revPBE predicts that Fe$_{4}$N (iron nitride) in Pm$\bar{3}$m, cubic (under uniaxial strain of -0.5% in the [001] direction) has a density of states within about 0.2 eV of the Fermi level of 1.277 states/eV per atom, a spin polarisation near the Fermi level of -35.16 % and a largest spin moment on one atom of 2.926 μB. Experiment gives unstrained Fe4N (γ' antiperovskite, Pm-3m) an ordered moment of 2.98 μB (for Fe, corner site Fe I).

PBE+D3 gives a freestanding sheet of Cd$_{2}$PCl (in-plane uniaxial ε = +2.4%, ⊥ shortest lattice translation) an energy relative to the unstrained cell of 2.350 meV/atom and a uniaxial stress, positive in tension of 0.786 N/m.

PBE predicts that V$_{2}$CO in R$\bar{3}$m, rhombohedral (-1.5% equibiaxial strain in (0001)) has a volume of 9 Å³/atom.

MACE-MPA-0 (machine-learned potential) gives La3Ga2Al2Cl in Cm a lowest optical phonon at the zone centre (negative if imaginary) of 73.56 cm⁻¹.

PBEsol gives TaNbMoP3 in Amm2 an energy of formation of -1.0 eV/atom.

PBEsol gives ZrSi$_{3}$O$_{8}$ in C2/m, monoclinic a density of 4.682 g/cm³, a mean distance to the nearest neighbour of 1.809 Å, a lattice constant a of 8.556 Å, a lattice constant b of 5.774 Å, a lattice constant c of 4.362 Å and a β of the conventional cell of 92.73 °.

SevenNet-l3i5 (machine-learned potential) gives Mg4AsBr5 in P-62m, no. 189 an energy of formation of -1.3 eV/atom.

LDA predicts that BP in P$\bar{6}$m2, hexagonal (+2% biaxial (0001) strain at constant perpendicular cell length) (remark: without LO-TO splitting) has a top optical phonon of 921 cm-1. In experiments on unstrained BP (zinc blende, F-43m), the highest zone-centre phonon is 794 cm⁻¹ (300 K, Raman scattering).

MACE-MPA-0+D3(BJ) (machine-learned potential) predicts that Sn$_{2}$GeSiO$_{8}$ in Cmmm, orthorhombic has a shear modulus (Hill average) of 119.7 GPa, a Young's modulus (Hill average) of 303.6 GPa, a Poisson's ratio (Hill average) of 0.268, a longitudinal speed of sound in a polycrystal of 7.831 km/s, a transverse speed of sound in a polycrystal of 4.410 km/s and an elastic Debye temperature of 667.5 K.

PBE0@PBE gives a freestanding sheet of Mo$_{2}$SSe$_{3}$ (isotropic in-plane strain of +1.5%) (remark: doubtful) an electron affinity of 3.7 eV.

PBEsol gives Y$_{2}$Sc$_{3}$N$_{5}$ (yttrium scandium nitride) in C2/m, monoclinic a lattice constant a of 10.33 Å, a lattice constant b of 4.655 Å, a lattice constant c of 7.316 Å, a density of 5.093 g/cm³, a mean distance to the nearest neighbour of 2.255 Å and a β of the conventional cell of 134.8 °.

r²SCAN+rVV10 gives TiS in R-3m (on the lattice of MnS) a computed band gap of 0.0 eV.

PBEsol gives PdPb$_{2}$ intermetallic in I4/mcm, tetragonal (under an applied pressure of 1 GPa) a density of states within about 0.2 eV of the Fermi level of 0.484 states/eV per atom and a melting point of 784.2 K. In the lab, PdPb2 (I4/mcm) at ambient pressure shows a melting point of 735 K.

PBEsol gives Ga$_{4}$PAs$_{2}$Sb in Pm, monoclinic (-1.5% equibiaxial strain in (100)) a volume of 23 Å³/atom.

PBEsol gives MgGeSi2N4 in I-4 (at 4 GPa) a volume of 11 Å³/atom.

PBEsol predicts that ErNi4Au in F-43m, no. 216 has a volume of 13 Å³/atom.